Computed values

| Compound | Space group | System | Functional | Remark | Result | measured |
|---|---|---|---|---|---|---|
| Sn₂PbSiO₈ | C2/m | - | PBEsol | - | softest optical mode frequency at q = 0 (negative if unstable) 87.39 cm⁻¹ | - |
| Ca₃La₄O₉ | R32 | - | r2SCAN | without LO-TO splitting | ω_max(Γ) 594 cm⁻¹ | - |
| In₃SbSe₂ | I4/mmm | +2.4% uniaxial strain parallel to [110] | HSE06 | - | theoretical band gap Eg 0.0 eV | - |
| ordered Mg₀.₂₅Hg₀.₂₅Zn₀.₅Se | P-4m2 | - | r2SCAN | - | electron effective mass m* 0.12 m₀ | - |
| LuMgNO | P4/mmm | - | PET-OMat-S (machine-learned potential) | - | arithmetic mean of the Voigt and Reuss shear moduli 123.3 GPa; aggregate Young's modulus Y (VRH) 294.0 GPa; elastic stiffness constant C11 313.5 GPa; elastic stiffness constant C12 56.33 GPa; elastic stiffness constant C13 84.70 GPa; elastic stiffness constant C33 360.1 GPa | - |
| LaScNi₂Sn₂ | P-3m1 | - | LDA | - | formation energy from the elements -0.7 eV atom⁻¹ | - |
| RbNaTeBr6 | P312 | - | LDA | doubtful: it relaxed to a cell whose proportions differ from the given one's by over 8% | electron effective mass m* 0.79 m₀ | - |
| Pb₃SrNb₂O₉ | P-3m1 | - | r2SCAN | without LO-TO splitting | ω_max(Γ) 860 cm⁻¹ | - |
| potassium hexahydridosilicate (K₂SiH₆) | Fm-3m | - | LDA | without LO-TO splitting | ω_max(Γ) 1744 cm⁻¹ | highest zone-centre phonon 1739 cm⁻¹ (powder, Raman) |
| In3AlAs3N | R3m | - | r2SCAN | - | formation energy from the elements -0.3 eV atom⁻¹ | - |
| In6P2AsSb3 | P3m1 | - | SevenNet-l3i5 (machine-learned potential) | - | arithmetic mean of the Voigt and Reuss shear moduli 18.00 GPa; aggregate Young's modulus Y (VRH) 47.08 GPa; elastic stiffness constant C11 64.67 GPa; elastic stiffness constant C12 27.98 GPa; elastic stiffness constant C13 25.32 GPa; elastic stiffness constant C33 81.48 GPa | - |
| BaP₄ | P2₁/c | - | PBEsol | without LO-TO splitting | ω_max(Γ) 464 cm⁻¹ | - |